CdGe$_2$SeTe$_2$ [No. 156] by LDA -> E$_f$ -0.2 eV atom⁻¹
ordered Cs$_{0.25}$Rb$_{0.25}$K$_{0.5}$Br [No. 10] by r²SCAN -> crystal density 3.156 g/cm^3, average distance from each atom to its closest neighbor 3.372 angstrom, a-axis lattice constant 8.396 angstrom, lattice constant b 4.838 angstrom, cell parameter along the c axis 8.455 angstrom, lattice angle β of the conventional cell 109.3 °
half-Heusler TaIrGe, lattice parameters set to TaIrSi values by GW (G0W0 from PBEsol) -> calculated electronic band gap 1.2 eV [expt.: unstrained TaIrGe (cubic half-Heusler (LiAlSi-type), F-43m): band gap = 1.64 eV (ceramic, 300 K, UV-vis diffuse reflectance)]
Al$_3$P$_2$As [No. 115], at 2 gigapascals by r²SCAN -> a-axis lattice constant 3.890 angstrom, cell parameter along the c axis 16.48 angstrom, crystal density 2.901 g/cm^3, average distance from each atom to its closest neighbor 2.376 angstrom, distance from aluminum to the closest atom in its first coordination shell 2.362 angstrom, longest center-to-vertex distance in the Al coordination polyhedron 2.419 angstrom
CuAl$_5$ [No. 189] by r²SCAN -> ρ$_{0λ}$ along c 5.586 10⁻¹⁶ Ω m²
BaSrSnO$_4$ [No. 63] by HSE06 -> a-axis lattice constant 5.805 angstrom, lattice constant b 12.93 angstrom, cell parameter along the c axis 5.809 angstrom, crystal density 6.210 g/cm^3, average distance from each atom to its closest neighbor 2.186 angstrom
CdInPS [R3m] by GW (G0W0 from r2SCAN) -> calculated smallest valence-to-conduction band gap at the same k-point 1.589 eV
NbNi$_2$Al [No. 123] by GGA-PBEsol -> DOS within ~0.2 eV of E$_F$ 0.697 states/eV per atom, mean Fermi speed 4.222 10⁵ m/s, Hill-averaged shear modulus G$_H$ 86.21 GPa, Young's modulus (Voigt–Reuss–Hill average) 225.3 GPa, single-crystal elastic constant C11 273.9 GPa, single-crystal elastic constant C12 146.8 GPa
Al$_2$CTe [No. 122] by rMS-RPBEl -> calculated smallest valence-to-conduction band gap at the same k-point 0.871 eV
InAl7N5AsP2 [Pm], +2% uniaxial strain along [010] by PET-OMAD-S (machine-learned potential) -> frequency of the lowest Γ-point optical mode (negative values denote imaginary frequencies) 61.97 cm^-1
CdZn$_2$In$_2$O$_6$ [No. 160], at 10 gigapascals by HSE06 (remark: without LO-TO splitting) -> highest optical phonon frequency at Γ 737 cm^-1
PdPtAuCu$_2$ [No. 8] by HSE06 -> DOS within ~0.2 eV of E$_F$ 0.259 states/eV per atom
BaCd$_2$PtSi [No. 107] by GGA-PBEsol -> room-temperature resistivity 23 micro-ohm cm
KNaZn2P2 [P-3m1] by SOGGA -> volume per atom 21 Å³ per atom
ZrHfN2 [Pmma] by GGA-PBEsol -> volume per atom 12 Å³ per atom
CuCdScS$_3$ [No. 8] by mBJ (remark: doubtful) -> electron effective mass m* 1.89 mₑ